According to r2SCAN+U, by a search for non-collinear orders, MgO16Ti4V7 in R-3m, No. 166 has a net magnetic moment (non-collinear calculation) of 0.00 μB per formula unit.

At the r2SCAN level, LaO6TiV in P-1, No. 2 (no spin) shows a crystal density of 4.37 g/cm³ and a cohesive energy E_c of 6.57 eV per atom.

At the r2SCAN+U level, O6TiV2 in P4_2/mnm, No. 136 shows a K_0 of 254 GPa.

At the r2SCAN level, Cu3NbS4 in I-4, No. 82 shows a G-modulus of 23 GPa and an E of 59 GPa.

At the r2SCAN level, Hf2O6Pd in Pca2_1, No. 29 shows a magnetization M of 0.00 μB/atom.

At the r2SCAN+rVV10 level, BHO2 in P3_2, No. 145 shows an atomic volume of 6.6 Å³/atom. Measurements on BHO2 (P21/c) find a volume of 8.88 Å³/atom (diffraction).

According to r2SCAN, BMn in Cmcm, No. 63 has a maximum on-site magnetic moment of 2.16 μB, a magnetisation μ_0M of 1.46 T, an abs(P(E_F)) of 8 % and an energy gain of the FM state over the most stable alternative spin configuration of 5 meV per magnetic atom. Experiment gives BMn (Cmcm) a saturation moment per atom of 0.77 μB (10 K, vibrating-sample magnetometry).

According to r2SCAN, the (211) surface of Li2(OH)Cl in Pnma has a VBM depth below vacuum of 6.62 eV.

According to r2SCAN, MoN3Y2 in C2/m, No. 12 has an atomic volume of 13.5 Å³/atom.

At the r2SCAN+rVV10 level, BrO6P2Pm in P-1, No. 2 shows a crystal density of 3.49 g/cm³ and a decomposition energy (negative if stable) of 45 meV/atom.

According to a learned potential (on structures that it relaxed and DFT didn't), CCs4I3N in Cm, No. 8 (ion: I, by: vacancy, directions: 1) has an E_m(V_I) along the lowest-barrier path (MLIP) of 0.16 eV.

At the r2SCAN level, NaO6V2Y in Pmc2_1, No. 26 (remark: the magnetic order is undecided) shows a maximum on-site magnetic moment of 0.78 μB, a magnetisation μ_0M of 0.00 T, an abs(P(E_F)) of 0.00 % and an energy gain of the FM state over the most stable alternative spin configuration of -1 meV per magnetic atom.